Calculated properties

PW91 run on body-centered cubic Pd finished: volume = 15.4 Å³ per atom [expt.: Pd (Fm-3m): volume = 14.71 Å³/atom (diffraction)]